Calculated properties

Crystal & Space group & System & Functional & Remark & Result & experimental value \\
\hline
PdAu$_{3}$Sn & P3m1, No. 156 & - & PET-OMat-S (machine-learned potential) & without LO-TO splitting & highest zone-center phonon frequency 151 cm-1 & - \\
CuCrHfSe$_{4}$ & P2/m, No. 10 & [001] axis strained uniaxially by +2% & DFT-PBEsol & - & calculated band gap 0.00 eV & - \\
α-silicon nitride & P31c, No. 159 & - & GFN1-xTB (tight binding) & - & hole mass (harmonic mean over directions) 2.411 m_e & - \\
cubic perovskite SrNbO$_{3}$ & - & (001) plane strained biaxially by -2.25%, remaining dimensions unchanged & DFT-PBEsol & - & energy relative to the unstrained cell 20.51 meV/atom; mean in-plane stress, positive in tension -12.15 GPa & - \\
IrMn & P4/mmm, No. 123 & [110] axis strained uniaxially by -3% & MACE-MPA-0 (machine-learned potential) & - & volume 13.4 Å³/atom & unstrained IrMn (P4/mmm): volume 13.53 Å³/atom (diffraction) \\
VNbO$_{4}$ & Cmmm, No. 65 & biaxial ε$_{∥}$ = -0.8%, (001) plane & DFT-PBEsol & - & lattice constant a 6.516 Å; lattice constant b 6.607 Å; lattice constant c 2.976 Å; density 5.387 g/cm³; mean distance to the nearest neighbour 1.965 Å; shortest distance from Nb to its first shell of neighbours 1.981 Å & - \\
CaMgFeH$_{6}$ & F$\bar{4}$3m, No. 216 & biaxial ε$_{∥}$ = +1.5%, (110) plane & SevenNet-0 (machine-learned potential) & - & volume 8.6 Å³/atom & - \\
Ta$_{2}$HfNbCo$_{6}$Al$_{2}$ & P3m1, No. 156 & - & optB88-vdW & - & formation energy -0.38 eV/atom & - \\
Fe$_{3}$NiB$_{2}$ & Cmcm, No. 63 & (001) plane strained biaxially by +2%, remaining dimensions unchanged & DFT (LDA) & - & net magnetic moment 1.10 μB/atom & - \\
TaVN2 & P-3m1 & - & DFT-PBE & - & lowest optical phonon at the zone centre (negative if imaginary) 205.8 cm⁻¹ & - \\
theta-Al2O3 & C2/m & -2% biaxial strain in the (001) plane & PET-MAD-S 1.6 (machine-learned potential) & - & volume 9.1 Å³/atom & unstrained Al2O3 (C2/m): volume 9.37 Å³/atom (diffraction) \\
Cs$_{4}$SrNi$_{3}$F$_{12}$ & R$\bar{3}$m, No. 166 & - & PBE+U & - & lattice constant a 6.394 Å; lattice constant c 31.02 Å & - \\